Calculated properties

Within GGA-PBEsol, In$_{3}$P$_{2}$Sb (space group Imm2, No. 44) ([010], [100] shear strain component = +4.5%) is found to have a ⟨d$_{NN}$⟩ of 2.588 angstrom, a min. P–1NN distance of 2.551 angstrom and a d$_{max}$ from P to its first coordination shell of 2.581 angstrom. Within PBE0, Mg3As2 (space group Pn-3m) (+2.4% biaxial strain in the (001) plane) is found to have a computed lowest direct bandgap of 1.966 eV. In the lab, unstrained Mg3As2 (cubic, Ia-3) shows a band gap of 2.6 eV. Within PBE+D3(BJ), In2Ga6TeSe7 (space group P3m1) (+5.4% shear strain between [1-100] and [0001]) is found to have a CBM effective mass of 0.08 m₀. In$_{2}$O$_{3}$ (space group Pnma, No. 62) was studied in r2SCAN meta-GGA (remark: doubtful: it includes the strain energy of another functional's geometry), where its relative energy vs. the Ia$\bar{3}$ polymorph equals 230.8 meV/atom. Within HSE06@PBE, Al$_{4}$P$_{3}$As (space group Amm2, No. 38) (lattice parameters set to Ga$_{4}$P$_{3}$As values) is found to have a computed bandgap of 2.1 eV. LaTaO$_{4}$ (space group Pmn2$_{1}$, No. 31) was studied in DFT-LDA (remark: doubtful), where its m$_{h}$* (harmonic average over directions) equals 1.387 m₀. MnO (space group R-3m) was studied in rigid-ion Morse (force field) (remark: doubtful), where its volume equals 11 Å3/atom. Experimentally, MnO (Fm-3m) has a volume of 10.99 Å³/atom (diffraction). SnO$_{2}$ (space group C2/c, No. 15) was studied in GGA-PBEsol, where its volume equals 16 Å3/atom. In the lab, SnO2 (P42/mnm) shows a volume of 11.91 Å³/atom (diffraction). Within r2SCAN+rVV10, fcc Ni is found to have a volume of 10 Å3/atom. As measured, it has a volume of 10.94 Å³/atom (diffraction). Within PET-OMat-S (machine-learned potential), Cd$_{5}$HgSe$_{5}$Te (space group P3m1, No. 156) is found to have a volume of 31 Å3/atom. CuZnO$_{2}$ (space group P$\bar{4}$m2, No. 115) was studied in SevenNet-l3i5 (machine-learned potential), where its bulk modulus B equals 127 GPa. Within GGA-PBEsol, Al$_{2}$CO (space group P$\bar{6}$m2, No. 187) (under 3 GPa) is found to have a static dielectric constant ε$_{0}$ of 14. CdHgS2 (space group R3m) was studied in GGA-PBEsol, where its volume equals 25 Å3/atom. Within MS2, Ba$_{3}$Al$_{2}$Si$_{2}$ (space group Immm, No. 71) is found to have an electronic density of states near the Fermi level (within about 0.2 eV) of 0.419 states/eV per atom. Within GW (G0W0 from PBE), R-Nb2O5 (space group C2/m) is found to have a computed lowest direct bandgap of 4.367 eV. In experiments on Nb2O5 (orthorhombic, Pbam), the band gap is 3.5 eV. Cu3GeO4 (space group Cm) (on the lattice of Sn3GeO4) was studied in rev-vdW-DF2, where its electronic density of states near the Fermi level (within about 0.2 eV) equals 0.767 states/eV per atom. Within DFT-LDA, Ni$_{2}$PdSn (space group Fm$\bar{3}$m, No. 225) is found to have an electronic density of states near the Fermi level (within about 0.2 eV) of 0.553 states/eV per atom, an avg. Fermi velocity v$_{F}$ of 6.023 10⁵ m/s, an elastic constant C$_{11}$ of 196.8 GPa, an elastic constant C$_{12}$ of 203.8 GPa and an elastic constant C$_{44}$ of 103.9 GPa. Zn$_{2}$HfSnO$_{6}$ (space group R3, No. 146) ([0001], [11$\bar{2}$0] shear strain component = +3%) was studied in GGA-PBE, where its CBM effective mass equals 0.28 m₀. Within GGA-PBEsol, InGa3N4 (space group P-4m2) (remark: doubtful) is found to have a mean electronic dielectric constant ε$_{∞}$ of 7.483 and an isotropically averaged refractive index n(λ → ∞) of 2.736. BaTiO$_{3}$ (space group Amm2, No. 38) (+3% biaxial strain parallel to (001), zero out-of-plane strain) was studied in GGA-PBEsol, where its ⟨d$_{NN}$⟩ equals 2.069 angstrom, its min. Ba–1NN distance equals 2.738 angstrom and its d$_{max}$ from Ba to its first coordination shell equals 2.934 angstrom. Within GGA-PBEsol, Ge$_{3}$Si$_{3}$N$_{8}$ (space group Pm, No. 6) (ε_[010] = -2.25%, uniaxial) is found to have a volume of 11 Å3/atom. Within GGA-PBE, CdZnSi$_{2}$S$_{6}$ (space group R3, No. 146) (remark: doubtful: it includes the strain energy of another functional's geometry) is found to have a formation enthalpy of -0.5 eV atom⁻¹. MgZnO$_{2}$ (space group Pmmn, No. 59) was studied in SCAN (remark: doubtful: it includes the strain energy of another functional's geometry), where its formation enthalpy equals -2.3 eV atom⁻¹. L12 Pt$_{3}$Fe (space group Pm$\bar{3}$m, No. 221) was studied in GGA-PBE (remark: not the ground state), where its formation enthalpy equals -0.2 eV atom⁻¹. As measured, it has a formation enthalpy of -82.6 kJ/mol (give or take 0.024).